Simulation summary

When A15 Ti3Sb is calculated with PBEsol, the volume is 17.1 Å³ per atom. Experiment gives it a volume of 17.76 Å³/atom (diffraction).
When Cs3YF6 in I4/mmm is calculated with rev-vdW-DF2, the volume is 25.2 Å³ per atom. In experiments on it, the volume is 23.21 Å³/atom (diffraction).
We ran rev-vdW-DF2 on MgAl2SiN4 in Pmn21 and found that its volume is 10.7 Å³ per atom.
When Sc6SbSe4 in Cmcm is calculated with r²SCAN, the volume is 21.4 Å³ per atom.